* manganese nickel nitride [Pm-3m], +0.75% uniaxial strain along [001]: GGA-PBEsol volume 10 Å³/atom; vs experiment: unstrained Mn3NiN (Pm-3m): volume = 11.74 Å³/atom (diffraction)
* SrPbTi2O6 [P4/mmm], -0.75% biaxial strain in the (001) plane: revTPSS volume 12 Å³/atom
* TaMnB4 [R3m], +2% biaxial strain in the (0001) plane, other dimensions held: GGA-PBEsol mean distance to the nearest neighbour 1.930 Å, shortest distance from B to its first shell of neighbours 1.764 Å, longest distance from B to its first shell of neighbours 2.051 Å
* InGa3Se4 [P3m1]: PBE+D3(BJ) density 5.170 g/cm³, mean distance to the nearest neighbour 2.514 Å, lattice constant a 3.829 Å, lattice constant c 16.18 Å, mean distance from the Se site to its 3 nearest neighbours 2.525 Å
* Al2PAs [R3m]: GFN1-xTB (tight binding) elastic constant C44 29.45 GPa
* 6H-zinc(II) selenide: RPBE calculated smallest direct gap 1.543 eV; vs experiment: ZnSe (zincblende, F-43m): band gap = 2.7 eV (298 K)
* wurtzite cadmium(II) selenide [P6_3mc], -1.5% uniaxial strain along [0001]: GGA-PBEsol (remark: without LO-TO splitting) top optical phonon 189 cm-1
* SiGe [Pmm2]: DFT-LDA (remark: without LO-TO splitting) top optical phonon 477 cm-1; vs experiment: Si0.5Ge0.5 (diamond-type random alloy, Fd-3m): highest zone-centre phonon = 490 cm⁻¹ (film, 300 K, Raman scattering)
* PbSrHf2O6 [Fm-3m]: r²SCAN volume 14 Å³/atom
* Cd2HgF6 [P-3m1], -3% biaxial strain in the (0001) plane: GGA-PBEsol hole mass (harmonic mean over directions) 2.639 m_e, energy relative to the unstrained cell 7.362 meV/atom, mean in-plane stress, positive in tension -2.661 GPa
* IrNiCuAl3 [Cmcm]: WC (remark: doubtful: it includes the strain energy of another functional's geometry) energy of formation -0.4 eV/atom
* 1T-hafnium disulphide: CHGNet 0.3.0+D3(BJ) (machine-learned potential) volume 22 Å³/atom